Simulation summary

perovskite KNiF₃, biaxial ε∥ = -1.5%, (001) plane
functional: r2SCAN
highest Gamma-point phonon wavenumber of the calculated cell: 558.3 1/cm
largest single-site spin moment (m_max): 1.670 μB
strain energy per atom: 3.656 meV/atom
half-trace of the in-plane stress tensor (compression negative): -3.159 GPa
experiment: unstrained KNiF3 (perovskite, Pm-3m): ordered moment 2.2 μB (for Ni)

alpha-GeS
functional: rev-vdW-DF2
me*: 0.26 m_0

B₂NP (P3m1), +2% (11-20) biaxial strain, out-of-plane dimension fixed
functional: GFN1-xTB (tight binding)
wavenumber of the lowest-lying optical phonon at the Brillouin zone centre (negative if imaginary): 272.6 1/cm

Pb₂HfSnO₆ (I4/m), +1.6% (100) biaxial strain, out-of-plane dimension fixed
functional: PBEsol
strain energy per atom: 7.900 meV/atom
half-trace of the in-plane stress tensor (compression negative): 5.971 GPa

Sc₂GaAlSe₆ (Cm)
functional: mBJ
theoretical band gap: 0.85 eV

cubic SrZrO3 (Pm-3m), at 7.5 GPa
functional: PET-OMat-S (machine-learned potential)
V/N: 13.9 Å³/atom
experiment: SrZrO3 (Pnma) at ambient pressure: volume 13.79 Å³/atom (diffraction)

PbCaRu2O6 (I-42m)
functional: LDA
theoretical band gap: 0.00 eV

CrFeO3 (R3c), -1% biaxial strain in the (0001) plane
functional: PBE
largest single-site spin moment (m_max): 3.601 μB
strain energy per atom: 2.279 meV/atom
half-trace of the in-plane stress tensor (compression negative): -3.457 GPa

zinc-blende CdTe (F-43m)
functional: HSE06
theoretical direct gap Eg,dir: 1.261 eV
experiment: band gap 1.44 eV (β, 300 K)

Ba₂Ni₃F₁₀ (C2/m)
functional: PBE+U
net magnetic moment μ: 0.00 Bohr magnetons per atom

BiVAs₂Br₂ (Pmm2)
functional: AM05
remark: doubtful: it includes the strain energy of another functional's geometry
ΔHf: -0.24 eV atom⁻¹

FePt₃B₄ (Cm)
functional: r2SCAN
net magnetic moment μ: 0.12 Bohr magnetons per atom

ordered Si₀.₅Sn₀.₅ (Fmmm)
functional: PET-OMat-S (machine-learned potential)
V/N: 29.3 Å³/atom

In₄Ga₂P₃As₃ (Cm)
functional: r2SCAN
me*: 0.05 m_0

MoMn (Cmmm), ε = +1% along [100], all other strain components zero
functional: PBEsol
net magnetic moment μ: 0.68 Bohr magnetons per atom

BiRuO₃ (R3c)
functional: PET-OMat-S (machine-learned potential)
V/N: 12.4 Å³/atom

BiAlO3 (P63/mmc)
functional: RPBE
V/N: 13.4 Å³/atom

ScAlO₃ (R3), biaxial ε∥ = -1.5%, (0001) plane
functional: PBEsol
a-axis lattice constant: 4.977 Å
lattice parameter c: 27.45 Å
calculated density: 4.058 g/cm3
avg. NN distance rNN: 1.919 Å
smallest first-neighbour distance of scandium: 1.978 Å
longest center-to-vertex distance in the Sc coordination polyhedron: 2.200 Å
experiment: unstrained ScAlO3 (perovskite, Pnma): density 4.28 g/cm³

Ba₂PbSnO₆ (P4/mmm)
functional: PBEsol
remark: doubtful: it includes the strain energy of another functional's geometry
ΔHf: -2.05 eV atom⁻¹

Hf2ZrTiO8 (Amm2)
functional: LDA
a-axis lattice constant: 3.497 Å
unit cell dimension b: 6.984 Å
lattice parameter c: 10.16 Å
calculated density: 8.354 g/cm3
avg. NN distance rNN: 1.996 Å

Cd3HgS2Se2 (Pmm2), -0.75% biaxial strain in the (100) plane
functional: PBEsol
me*: 0.04 m_0

TiReS₂Se₂ (R3m)
functional: optB88-vdW
ΔHf: -0.80 eV atom⁻¹

GePdO₂ (P4/mmm)
functional: PBE
ΔHf: -0.34 eV atom⁻¹

Ta₂CrN₃ (P-62m), external pressure of 12 GPa
functional: LAK
V/N: 10.7 Å³/atom